DFT-PBE gives rutile (titanium(IV) oxide) (-1% axial strain in the [001] direction) a V/N of 11 Å³/atom. As measured, unstrained TiO2 (P42/mnm) has a volume of 10.40 Å³/atom (diffraction).

HSE03 predicts that samarium(II) sulfide (SmS) [Fm3̄m] has a net spin moment of 3.0 μB/atom.

PET-MAD-S 1.6 (machine-learned potential) predicts that In3B5N8 [P3m1] (remark: doubtful: it includes the strain energy of another functional's geometry) has an enthalpy of formation of 0.1 eV atom⁻¹.

DFT-PBEsol predicts that Zn₃CdTe₄ [Cm] ((001)-plane biaxial strain: -1.5%) has an average electron effective mass of 0.08 m₀.

MACE-MPA-0 (machine-learned potential) gives Sn₂ZnCdO₆ [R3] (R3 site ordering, fraction of unlike pairs = 50%) a V/N of 13 Å³/atom.

PBEsol+U gives VCuBr2F [P2/m] (at 10 GPa) a net spin moment of 0.6 μB/atom.

DFT (r2SCAN) gives Sn₂PdLi [Fm3̄m] a lowest optical-branch frequency at the BZ center (negative for an imaginary mode) of 69.84 1/cm.

DFT-PBEsol gives FeNi₃ [Pmmn] (strained +3% in shear between [100] and [001]) a net spin moment of 1.1 μB/atom. As measured, unstrained FeNi3 (Cu3Au type, Pm-3m) has a saturation moment per atom of 1.2 μB (ordered, approximate).

DFT-PBE gives InNi₂Sb [Pmn2₁] a V/N of 17 Å³/atom.

DFT (r2SCAN) predicts that MgCdHgSe3 [P3m1] has a V/N of 28 Å³/atom.

r²SCAN+rVV10 predicts that HfSTe [P3m1] has a density of electronic states g(E) within roughly 0.2 eV on either side of the Fermi level of 0.259 states/eV per atom.

MACE-MPA-0 (machine-learned potential) gives NiMn2Zn [P4/mmm] an arithmetic mean of the Voigt and Reuss shear moduli of 47.03 GPa, a Young's modulus E in the Hill approximation of 126.0 GPa, a C11 of 227.1 GPa, a C12 of 32.51 GPa, a C13 of 131.0 GPa and a C33 of 150.9 GPa.

PET-OMAD-S (machine-learned potential) gives MoHfN [Pmn2₁] an enthalpy of formation of -1.0 eV atom⁻¹.

RPBE predicts that a sheet of SnGeO2 (remark: doubtful) has a CBM depth below vacuum of 3.3 eV.

DFT-PBEsol gives Ru₂CaPbO₆ [I4̄2m] (remark: doubtful) an enthalpy of formation of -1.4 eV atom⁻¹.

DFT (r2SCAN) predicts that Pb₂CGe [Cm] has a V/N of 25 Å³/atom.

DFT (LDA) predicts that Cs3FBr2 [P-6m2] has a computed E_g (direct) of 4.088 eV.

PW91 predicts that ScInAl2N4 [Pm] has a computed band gap of 2.3 eV.

PW91 predicts that cubic SrVO3 [Pm-3m] has a computed band gap of 0.0 eV.

DFT-PBE predicts that Zr₂HfSiO₈ [I4̄] (remark: doubtful) has an average electron effective mass of 2.73 m₀.

MACE-MPA-0 (machine-learned potential) gives IrPdRuSi₆ [P3m1] an arithmetic mean of the Voigt and Reuss shear moduli of 18.27 GPa, a Young's modulus E in the Hill approximation of 52.84 GPa, a C11 of 203.1 GPa, a C12 of 156.0 GPa, a C13 of 140.4 GPa and a C33 of 198.8 GPa.

HSE06@PBE gives 2H-tungsten(IV) selenide [P6₃/mmc] ((0001)-plane biaxial strain: +0.5%) a computed band gap of 1.3 eV. In the lab, unstrained WSe2 (P63/mmc) shows a band gap of 1.2 eV (indirect).

DFT-PBE gives Cu₅Mn [P2/m] (+0.75% axial strain in the [001] direction) a cell parameter a of 4.472 Å, a lattice parameter b of 2.599 Å, a cell length c of 6.395 Å, a density of 8.326 g/cc, an average distance from each atom to its closest neighbor of 2.578 Å and a shortest Cu–neighbor distance in the first coordination shell of 2.567 Å.

DFT (r2SCAN) predicts that Cr₂Ta₂CN₃ [C2/m] has a density of electronic states g(E) within roughly 0.2 eV on either side of the Fermi level of 0.363 states/eV per atom.